DFT results

| Formula | Space group | Case | Method | Binding energy of the lowest direct exciton [eV] | Energy of the lowest bright exciton [eV] | Refractive index at 589 nm with excitons | expt. |
|---|---|---|---|---|---|---|---|
| YTaO4 | #13 | cell parameters taken from LaTaO4 | HSE06+BSE | 1.156 | 5.018 | 2.178 | - |
| wolframite-type MgWO4 | P2/c | -0.8% biaxial strain in the (001) plane | HSE06+BSE | 1.063 | 4.069 | 2.213 | unstrained MgWO4 (P2/c): refractive index 2.2027 (at 633 nm, greatest principal value, prism coupler) |
| ScVO4 | #63 | - | HSE06+BSE | 1.265 | 3.469 | 2.148 | - |
| ordered Sc0.5Al0.5N | #156 | (11-20) plane strained biaxially by -1% | HSE06+BSE | 0.333 | 4.171 | 2.524 | - |